{"formula": "Y6SiC2I6", "sg": "C2/m", "xc": "r²SCAN+D3(BJ)", "energy of formation [eV per atom]": -1.41}
{"formula": "MgZn3Ge2O8", "sg": "R-3m", "xc": "GAM", "remark": "doubtful: it includes the strain energy of another functional's geometry", "energy of formation [eV per atom]": -1.51}
{"formula": "h-tungstia", "sg": "P63/mcm", "xc": "AM05", "remark": "doubtful: it includes the strain energy of another functional's geometry", "energy of formation [eV per atom]": -2.16, "measured": "WO3 (P21/c): formation enthalpy -842.9 kJ/mol"}
{"formula": "Pb3Sn2SeTe4", "sg": "I4/mmm", "xc": "r²SCAN+rVV10", "energy of formation [eV per atom]": -0.43}
{"formula": "Cu2ZnSiS2Se2", "sg": "C2", "xc": "PET-OMat-S (machine-learned potential)", "energy of formation [eV per atom]": -0.47}
{"formula": "Pt2SSe2Te", "sg": "P21", "xc": "r²SCAN-L", "remark": "doubtful: it includes the strain energy of another functional's geometry", "energy of formation [eV per atom]": -0.29}
{"formula": "BaBi2O4", "sg": "R-3m", "xc": "DFT-PBEsol", "remark": "doubtful: it includes the strain energy of another functional's geometry", "energy of formation [eV per atom]": -1.63}
{"formula": "Hf2ZrCo4Si4", "sg": "Immm", "xc": "DFT (r2SCAN)", "energy of formation [eV per atom]": -0.78}
{"formula": "HgZn2CdS4", "sg": "Pm", "xc": "PBEsol+D3", "remark": "doubtful: it includes the strain energy of another functional's geometry", "energy of formation [eV per atom]": -0.65}
{"formula": "Ca2Pd4InSn", "sg": "P-3m1", "xc": "DFT (r2SCAN)", "energy of formation [eV per atom]": -0.74}
{"formula": "Ti2Si", "sg": "I4/mcm", "xc": "optB88-vdW", "remark": "doubtful: it includes the strain energy of another functional's geometry", "energy of formation [eV per atom]": -0.62}
{"formula": "Fr4K2I3Cl3", "sg": "P-3m1", "xc": "DFT (r2SCAN)", "energy of formation [eV per atom]": -1.97}